At the PBEsol+D3 level, LaGeO₂Br [I4mm] shows a theoretical minimum vertical band gap of 2.947 eV.

According to HSE06, MgMn5Te6 [P3m1] has a theoretical electronic band gap of 1.98 eV.

According to PET-OMAD-S (machine-learned potential), Ba2Pt3CuSn4 [P-4m2] has a volume of 23.5 Å³ per atom.

According to HSE06+D3(BJ), C₁₆H₈N₂ [P1̄] (remark: doubtful: the cell isn't fully relaxed) has a theoretical minimum vertical band gap of 2.228 eV and a mh* (harmonic average over directions) of 3.091 m0.

At the RPA@r²SCAN level, zinc-blende titanium carbide [F4̄3m] shows a formation enthalpy of -0.18 eV atom⁻¹. When TiC (NaCl type, Fm-3m) is measured, the formation enthalpy is -185 kJ/mol (298 K).

According to r²SCAN, V5TaSiC3 [P3m1] has an electronic density of states near the Fermi level (within about 0.2 eV) of 0.609 states/eV per atom, a spin polarization near EF of -4.12 % and a maximum site-projected spin moment of 0.625 Bohr magnetons.

According to HSE06, CuSc₄AlTe₈ [P4̄2m] has a theoretical minimum vertical band gap of 1.600 eV.

At the HSE06 level, Pb₂Hg₂SSe₃ [P3m1] shows a theoretical minimum vertical band gap of 1.194 eV.

At the PET-MAD-S 1.6 (machine-learned potential) level, γ-zirconium monohydride [P4₂/mmc] (+1.6% biaxial strain in the (001) plane) shows a volume of 13.4 Å³ per atom. In experiments on unstrained ZrH (P42/mmc), the volume is 13.01 Å³/atom (diffraction).

At the PBEsol level, Mg₂FeO₄ [Cmmm] (spins up-up-down) shows an electronic density of states near the Fermi level (within about 0.4 eV) of 0.468 states/eV per atom, a spin polarization near EF of -32.61 % and a maximum site-projected spin moment of 1.753 Bohr magnetons.

According to LDA (VWN), Cu3Au-type PtCu₃ (-1.5% uniaxial strain along [110]) has an electronic density of states near the Fermi level (within about 0.2 eV) of 0.472 states/eV per atom.

According to PBEsol, Zr3Co2Cu [P4/mmm] (+1% biaxial strain in the (001) plane) has an electronic density of states near the Fermi level (within about 0.2 eV) of 0.905 states/eV per atom, an E_strain of 1.364 meV atom⁻¹ and an avg. in-plane stress (+ = tension) of 1.925 GPa.